Crystal	Symmetry	Case	measured	Functional	Result
CuCNS	P63mc	-	band gap = 3.6 eV	M05-2X	calculated widest DOS gap near the Fermi level E_F 6.131 eV; calculated HOMO-LUMO energy gap ΔE_HL 6.131 eV
Al2As3In4P3	#146	substitutional Sn impurity at the Al site (SnAl) (site 2 of 2), substituted fraction x = 1/4	-	HSE06	calculated widest DOS gap near the Fermi level E_F 0.701 eV; calculated HOMO-LUMO energy gap ΔE_HL 0.000 eV
AsBeNa	#194	-	-	HSE06	calculated widest DOS gap near the Fermi level E_F 1.979 eV; calculated HOMO-LUMO energy gap ΔE_HL 1.979 eV
Cs2GeSe4	#2	neutral vacant Ge site (VGe), 28-site supercell	-	HSE06	calculated widest DOS gap near the Fermi level E_F 1.772 eV; calculated HOMO-LUMO energy gap ΔE_HL 1.772 eV
Cs2F4Sr	#139	-	-	HSE06	calculated widest DOS gap near the Fermi level E_F 7.604 eV; calculated HOMO-LUMO energy gap ΔE_HL 7.604 eV
CaSnO3	Pnma	Se substituting for O (next to 2 Ca and 2 Sn), 1 in 24	undoped CaSnO3 (orthorhombic perovskite, Pnma): band gap = 4.4 eV	PBEsol+D3(BJ)	calculated widest DOS gap near the Fermi level E_F 1.841 eV; calculated HOMO-LUMO energy gap ΔE_HL 1.841 eV
tellurium dioxide	#19	substitutional Ni impurity at the Te site (NiTe), 12.5% Ni substitution	undoped TeO2 (P41212): band gap = 3.58 eV (powder, 295 K, diffuse reflectance)	B3LYP	calculated widest DOS gap near the Fermi level E_F 3.158 eV; calculated HOMO-LUMO energy gap ΔE_HL 3.158 eV; total spin magnetic moment of the cell 2 μ_B; maximum site-projected spin moment 1.701 μ_B
SrPbHf2O6	Amm2	N substituting for O (site 4 of 4), 1 in 18	-	HSE06	calculated widest DOS gap near the Fermi level E_F 2.183 eV; calculated HOMO-LUMO energy gap ΔE_HL 2.145 eV; total spin magnetic moment of the cell 1 μ_B; maximum site-projected spin moment 0.694 μ_B
BaCu2GeSe4	#152	substitutional Pb impurity at the Cu site (PbCu), substituted fraction x = 1/6	undoped BaCu2GeSe4 (P3121): band gap = 1.88 eV (powder)	HSE06	calculated widest DOS gap near the Fermi level E_F 0.829 eV; calculated HOMO-LUMO energy gap ΔE_HL 0.000 eV
ilmenite cadmium metastannate	-	neutral C in an interstitial position (C_{i}), 40-site supercell	undoped CdSnO3 (ilmenite, R-3): band gap = 3.07 eV	DD-PBE0	calculated widest DOS gap near the Fermi level E_F 2.445 eV; calculated HOMO-LUMO energy gap ΔE_HL 1.040 eV
Li4Ca2MgSi2N6	C2/m	Bi substituting for Si, 1 in 4	-	vdW-DF-cx	calculated widest DOS gap near the Fermi level E_F 1.253 eV; calculated HOMO-LUMO energy gap ΔE_HL 0.317 eV
chalcopyrite cadmium tin phosphide	-	substitutional Ge impurity at the Sn site (GeSn), substituted fraction x = 1/10	undoped CdSnP2 (chalcopyrite, I-42d): band gap = 1.17 eV (298 K, direct)	LDA	calculated widest DOS gap near the Fermi level E_F 0.473 eV; calculated HOMO-LUMO energy gap ΔE_HL 0.473 eV
Si11Sn	#21	-	-	TASK	calculated widest DOS gap near the Fermi level E_F 0.848 eV; calculated HOMO-LUMO energy gap ΔE_HL 0.848 eV
AgGeO5Ta	#15	-	-	HSE12	calculated widest DOS gap near the Fermi level E_F 4.477 eV; calculated HOMO-LUMO energy gap ΔE_HL 4.477 eV
HfN2OZr	#107	-	-	PBEsol	calculated widest DOS gap near the Fermi level E_F 1.653 eV; calculated HOMO-LUMO energy gap ΔE_HL 1.653 eV
Br6SeTl2	#87	neutral vacant Se site (VSe), 36-site supercell	-	HSE06	calculated widest DOS gap near the Fermi level E_F 1.919 eV; calculated HOMO-LUMO energy gap ΔE_HL 1.919 eV